When bulk ZnO (hexagonal, P63mc) is measured, the band gap is 3.3 eV. At the PBE+D3(BJ) level, a wurtzite ZnO(10-10) slab in P6_3mc (8.4-Å-thick slab) shows a calculated direct band gap of 1.061 eV. At the MACE-MPA-0+D3(BJ) (machine-learned potential) level, BaSrZr2O6 in I4mm shows a formation energy from the elements of -3.45 eV per atom. At the PW91+U level, a free-standing 2D crystal of CrSBr in Pmmn (1-layer) shows a net spin moment of 1.00 μB/atom. According to DFT (PBEsol), the (11-20) surface of PbSnSeTe in R3m (8.8 Å film) has a conduction band minimum below the vacuum level of 3.90 eV. At the DFT (PBE) level, Ru3HgB in Pm-3m shows a mean atomic volume of 14.2 Å3/atom. At the DFT (PBE) level, a CdMnS2(11-20) slab in R3m (8.2-Å-thick slab) (remark: not the ground state) shows a surface energy σ of 0.38 J/m². According to DFT (PBEsol), a Si3CGe2(11-20) slab in P3m1 (5.4-Å-thick slab) has a D(E) averaged from about 0.2 eV below to about 0.2 eV above E_F of 0.401 states/eV per atom. According to HSE06 hybrid DFT, a free-standing 2D crystal of SnS2 has a conduction band minimum below the vacuum level of 4.88 eV. According to DFT (PBEsol), a neutral vacancy on the nitrogen sublattice (VN) (site 3 of 4) in WMoN2 in P3m1 (supercell of 32 atoms) has a D(E) averaged from about 0.4 eV below to about 0.4 eV above E_F of 0.371 states/eV per atom. At the r2SCAN+rVV10 level, Mg4TeSSe2 in I-42m shows a ΔH_mix relative to Mg2SSe (P-4m2) and Mg2TeSe (P-4m2) of 2.034 meV atom⁻¹. In experiments on BN (cubic, F-43m), the electron affinity is -0.3 eV. At the DFT (PBE) level, a w-BN(10-10) slab in P6_3mc (11.1-Å-thick slab) shows a conduction band minimum below the vacuum level of 2.58 eV. According to DFT-LDA, Na3BSeS2 in C2/c has a mean atomic volume of 20.4 Å3/atom. In experiments on NbSi2 (P6222), the work function is 4.2 eV. At the DFT (PBEsol) level, a hexagonal NbSi2(0001) slab (8.8-Å-thick slab) shows a work function of 4.05 eV. At the DFT (PBE) level, the (110) surface of HfTaC2 in P4/mmm (11.3 Å film) (remark: doubtful: it includes the strain energy of another functional's geometry) shows a surface energy σ of 1.54 J/m². When SnSe (alpha phase monolayer, staggered black-phosphorus type, Pnma) is measured, the band gap is 2.12 eV (monolayer, film, 4.2 K, scanning tunneling spectroscopy). According to rev-vdW-DF2, a free-standing 2D crystal of alpha-SnSe in Pnma (1-layer) has a calculated band gap E_g of 0.99 eV. At the r2SCAN meta-GGA level, a free-standing 2D crystal of W5S6Se4 in Cm (1-layer) shows an ionization potential (IP) of 5.58 eV. According to DFT-LDA, a neutral vacancy on the beryllium sublattice (VBe) in bromellite (BeO) (36-atom simulation cell, Be-rich chemical potentials) (remark: doubtful: it includes the strain energy of another functional's geometry) has a ΔE_f of 9.39 eV. According to DFT (PBEsol), a neutral In-on-Sc antisite in ScInN2 in P4/mmm (32-atom cell) has an average nearest-neighbor outward relaxation at the defect site of 0.045 angstrom and a displacement d_max of the most displaced host atom of 0.065 angstrom. At the DFT (PBEsol) level, a Zr3CN2(0 1 0) slab in Immm (6.9-Å-thick slab) shows an average nearest-neighbor distance of 2.231 angstrom, a film thickness measured between the outermost atomic centers of 4.661 angstrom and a minimum atomic pair distance r_min of 2.173 angstrom. According to HSE06 hybrid DFT, a free-standing 2D crystal of In2SeS in P-3m1 (number of layers: 3) has a calculated direct band gap of 1.837 eV. Measurements on the (110) surface of TiO2 (P42/mnm) find an ionisation energy of 8 eV ((110) face). According to r2SCANh, the (110) surface of rutile TiO2 in P42/mnm (13.0 Å film) has an ionization potential (IP) of 8.28 eV. At the PET-OMat-S (machine-learned potential) level, Al3In3Ga2P6As2 in P1 shows a VRH shear modulus G of 37.70 GPa, a Young's modulus E in the Hill approximation of 95.28 GPa, a maximum zone-centre vibrational frequency of the computational cell of 414.9 1/cm, a ΔH_mix relative to In3GaP3As (Cm) and Al3GaP3As (Cm) of 2.686 meV atom⁻¹, a Poisson's ratio (Hill) of 0.264 and a Vickers hardness (empirical model) of 5.693 GPa. According to DFT (PBEsol), In5GaAl4P10 in Pm has a ρ_calc of 3.867 g cm⁻³, an average nearest-neighbor distance of 2.409 angstrom, a unit-cell parameter a of 6.939 angstrom, a b-axis lattice constant of 4.014 angstrom, a unit-cell edge length c of 16.52 angstrom and a lattice angle β of the conventional cell of 98.01 deg. According to DFT (PBE), InAlO3 in Cm has a formation energy from the elements of -2.09 eV per atom. At the PET-OMat-S (machine-learned potential) level, HfMoN2 in P-6m2 shows a bulk modulus K of 298 GPa. At the DFT (PBEsol) level, a HfVO4(1 0 0) slab in Cmmm (6.5-Å-thick slab) shows an average nearest-neighbor distance of 1.872 angstrom, a film thickness measured between the outermost atomic centers of 6.311 angstrom and a minimum atomic pair distance r_min of 1.714 angstrom. At the DFT-LDA level, a sheet of rhombohedral Sb2Se3 in R-3m (1 layer) shows a cleaving energy of 0.31 J/m². At the DFT-LDA level, a chlorine substitutional on selenium (ClSe) (site 4 of 4) in TaWSe4 in P-3m1 (1/24 substitution) (remark: doubtful: it includes the strain energy of another functional's geometry) shows an energy of substitution of -1.39 eV. At the SCAN level, Ge3N4 in I-43d shows a calculated widest band gap in the vicinity of the Fermi level of 1.861 eV and a calculated ε(lowest unoccupied) − ε(highest occupied) of 1.861 eV. According to TPSS, Ti2Pt6Si7Ge in P1 (dopants on mutually distant sites) has a D(E) averaged from about 0.4 eV below to about 0.4 eV above E_F of 0.491 states/eV per atom. Experimentally, bulk YPO4 (I41/amd) has an optical gap of 8.55 eV (powder, 7 K, exciton peak in VUV luminescence excitation spectrum). According to PBE0, a xenotime YPO4(1 1 0) slab (9.7-Å-thick slab) has a calculated band gap E_g of 7.17 eV. At the r2SCAN+D3(BJ) level, an aluminum substitutional on silicon (AlSi) in Mg2SnSiO6 in R3 (1/4 substitution) shows a total spin moment m_s of the cell of 0.978 μB and a max. atomic spin moment m_s of 0.064 μB.